Calculated properties

monoclinic Ag$_{2}$HfBr$_{4}$Cl$_{2}$ [C2/m, monoclinic] by PET-OMAD-S+D3(BJ) (machine-learned potential) → cell volume per atom 25 Å^3/atom
rhombohedral InAl$_{4}$P$_{5}$ [R3m, rhombohedral], (0001) biaxial strain, ε = +1% by DFT-PBEsol (remark: without LO-TO splitting) → highest phonon wavenumber at q = 0 (without LO–TO splitting) 460 cm⁻¹
triclinic CaGe$_{2}$O$_{5}$, (100) biaxial strain, ε = -2% by DFT-PBEsol → lowest ω$_{opt}$(Γ) (< 0 if imaginary) 103.3 cm⁻¹
monoclinic TiVGeSi$_{3}$ [C2, monoclinic] by DFT-HSE06 → average DOS within approximately ±0.2 eV of the Fermi level 0.230 states/eV per atom
Li2TaNbO6 [R3] by PET-OMAD-S (machine-learned potential) → polycrystalline transverse sound velocity 3.575 km s⁻¹, Debye temperature (elastic) 538.6 K
cubic Cu$_{3}$As [Pm$\bar{3}$m, cubic] by DFT (LDA) (remark: without LO-TO splitting) → highest phonon wavenumber at q = 0 (without LO–TO splitting) 365 cm⁻¹
cubic CoV [Pm$\bar{3}$m, cubic] by TPSS → magnetic moment 1.0 μB/atom
tetragonal LiAlS$_{2}$ [P$\bar{4}$m2, tetragonal] by DFT-PBEsol → bulk modulus B 52 GPa
rhombohedral Mg$_{2}$NiZn$_{3}$ [R$\bar{3}$m, rhombohedral] by DFT (LDA) → cell volume per atom 14 Å^3/atom
cubic InVO$_{4}$ [F$\bar{4}$3m, cubic], lattice fixed to that of InTaO$_{4}$ by DFT-HSE06 (remark: without LO-TO splitting) → highest phonon wavenumber at q = 0 (without LO–TO splitting) 884 cm⁻¹ [experimental value: unstrained InVO4 (Cmcm): highest zone-centre phonon 918 cm⁻¹ (Raman)]
Na2CuPS4 [I-4] by DFT-PBEsol (remark: doubtful) → m$_{h}$* (harmonic average over directions) 1.727 m₀
rhombohedral Pb$_{5}$Sn$_{2}$S$_{5}$Se$_{2}$ [R3m, rhombohedral] by DFT-HSE06 → cell volume per atom 27 Å^3/atom
trigonal Cd$_{3}$ZnS$_{2}$Te$_{2}$ [P3m1, trigonal], at 6 GPa by DFT-HSE06 → calculated lowest direct bandgap 1.048 eV
cubic La$_{2}$GaGe [Fm$\bar{3}$m, cubic] by DFT (LDA) → formation energy -0.6 eV/atom
tetragonal InGa$_{4}$P$_{2}$Sb$_{3}$ [I$\bar{4}$m2, tetragonal] by MACE-MPA-0 (machine-learned potential) → modulus of rigidity (Hill average) 28.51 GPa, aggregate Young's modulus Y (VRH) 73.25 GPa, second-order elastic constant C$_{11}$ 99.53 GPa, second-order elastic constant C$_{12}$ 23.69 GPa, second-order elastic constant C$_{13}$ 46.05 GPa, second-order elastic constant C$_{33}$ 79.63 GPa
Tl2Ga3P3S3 [Pm] by DFT-PBEsol → calculated band gap E$_{g}$ 0.6 eV